Simulation summary

| formula | symmetry | system | method | remark | result | experiment |
|---|---|---|---|---|---|---|
| Ni2PdB | Cmcm | - | GGA-PBEsol | - | volume per atom 10.1 A^3/atom | - |
| Rh2SrB2N | I4/mmm | potassium replacing strontium, site fraction 1/5 | GGA-PBEsol | - | N(E) within ~0.4 eV of EF 0.339 states/eV per atom | - |
| Ga2Cu3NiHf2 | P3m1 | (11-20) face, thickness t = 4.1 Å | HSEsol | doubtful: it includes the strain energy of another functional's geometry | surface energy 1.92 J/m² | - |
| Zr2Ge | I4/mmm | (100) surface, 7.8 Å film | optPBE-vdW | doubtful: it includes the strain energy of another functional's geometry | surface energy 1.85 J/m² | - |
| BaSrHfSe4 | Pm | - | GGA-PBEsol | - | volume per atom 30.8 A^3/atom | - |
| potassium tetrafluoroargentate (KAgF4) | I4/mcm | neutral silver self-interstitial, 24-atom supercell, referenced to the pure elements | PBEsol+D3(BJ) | doubtful: it includes the strain energy of another functional's geometry | E_form 0.53 eV | - |
| Au3AgSn3 | R-3 | Cd substituting for Ag, 1 in 4 | PET-OMat-S (machine-learned potential) | - | ΔE_sub -0.13 eV | - |
| SrGeN2 | P21/c | (001) surface, 7.9 Å film | HSE06 hybrid DFT | - | calculated band gap 2.35 eV | - |
| K5F4Cl | R-3m | neutral vacancy on the fluorine sublattice (site 1 of 2), 40 atoms per supercell | GGA-PBEsol | - | total spin magnetic moment of the cell 1 μB; largest single-site spin moment (m_max) 0.021 μB | - |
| Ag3SiTe4 | I-42m | arsenic replacing silicon, site fraction 1/5 | PET-OMAD-S (machine-learned potential) | - | ΔE_sub 0.56 eV | - |
| BiSbTe3 | R3m | atomically thin sheet, number of layers: 2 | r²SCAN+D3(BJ) | - | mean NN distance 3.056 Å; separation of the outermost nuclei along the surface normal 17.88 Å; average spacing between neighboring layers 10.43 Å | - |
| AlIrF6 | R-3 | neutral vacancy on the aluminum sublattice, 32-atom supercell, referenced to the pure elements | HSE06 hybrid DFT | - | E_form 11.13 eV | - |
| GaPd2Mn | I4/mmm | neutral vacancy on the palladium sublattice, 32-atom supercell, referenced to the pure elements | r2SCAN meta-GGA | - | E_form 1.68 eV | - |
| SnMnSr | P4/nmm | neutral tin self-interstitial, 24-atom supercell, referenced to the pure elements | HSE06 hybrid DFT | doubtful: it includes the strain energy of another functional's geometry | E_form 2.83 eV | - |
| AlVO4 | F-43m | Ru substituting for V, 1 in 4 | DD-RSH-CAM | doubtful | calculated largest energy gap near the Fermi level 5.522 eV | - |
| NiZrB4 | Cmmm | platinum replacing nickel, site fraction 1/4 | HSE06 hybrid DFT | - | ΔE_sub 0.81 eV | - |
| PtCoRuV | Pmmm | neutral platinum-on-vanadium antisite, 32 atoms per supercell | GGA-PBEsol | - | N(E) within ~0.4 eV of EF 0.958 states/eV per atom | - |
| Cu4RuY5 | P4/mmm | (110) face, thickness t = 7.2 Å | MACE-MPA-0 (machine-learned potential) | - | surface energy 1.03 J/m² | - |
| MoNi14Ge | P4/mmm | - | GGA-PBEsol | doubtful: the average over energy may be far from the value at the Fermi level itself, and can even change the other way | spin polarization near the Fermi level -25.50 % | - |
| Zn2SnAs3 | Cc | (010) surface, 6.1 Å film | HISS | - | calculated band gap 0.00 eV | - |
| Ta2YN4 | Cmcm | neutral interstitial carbon, 42 atoms per supercell | HSE06 hybrid DFT | - | N(E) within ~0.4 eV of EF 0.009 states/eV per atom | - |
| Al5NiFe4 | P4/mmm | silver replacing nickel, site fraction 1/4 | GGA-PBEsol | - | ΔE_sub 1.47 eV | - |
| Sn2Si5CGe6 | P1 | - | GFN1-xTB (tight binding) | - | calculated largest energy gap near the Fermi level 0.272 eV; calculated gap between the highest occupied and lowest unoccupied levels 0.272 eV | - |
| davemaoite (monocalcium silicate) | Pm-3m | magnesium replacing silicon, site fraction 1/8 | HSE06 hybrid DFT | doubtful: the cell's symmetry or starting geometry may have kept it from a lower structure | calculated gap between the highest occupied and lowest unoccupied levels 0.000 eV | - |
| RhTi2 | I4/mmm | (001) face, thickness t = 9.7 Å | vdW-DF-C09 | - | N(E) within ~0.2 eV of EF 1.511 states/eV per atom | - |
| FrSeO2F | P21/m | (010) face, thickness t = 16.5 Å | BEEF-vdW | - | ionization potential 6.69 eV | - |
| Na2Te2O7 | Imma | silver replacing sodium (site 1 of 2), site fraction 1/8 | optB88-vdW | doubtful: it includes the strain energy of another functional's geometry | ΔE_sub 3.37 eV | - |
| AlFe2B2 | P4/mbm | - | HSE06 hybrid DFT | - | calculated band gap 0.00 eV | AlFe2B2 (Cmmm): band gap 0 eV (metallic, no gap) |
| AlZn2Ba2 | C2/m | - | r2SCAN meta-GGA | - | volume per atom 29.8 A^3/atom | - |
| ordered Hg0.4Zn0.6Se | Imm2 | (100) face, thickness t = 6.2 Å | r2SCAN meta-GGA | - | ionization potential 5.78 eV | - |
| Pd5Fe2 | C2/c | - | PET-OMat-S (machine-learned potential) | without LO-TO splitting | top zone-centre optical mode 217 cm-1 | - |
| Ni4TiMg3 | P4/mmm | - | PET-OMat-S (machine-learned potential) | - | polycrystalline shear modulus in the Voigt-Reuss-Hill approximation 40.87 GPa; isotropic Young's modulus in the Voigt–Reuss–Hill (VRH) scheme 107.5 GPa; elastic tensor component C11 130.7 GPa; elastic tensor component C12 80.88 GPa; elastic tensor component C13 84.67 GPa; elastic tensor component C33 113.2 GPa | - |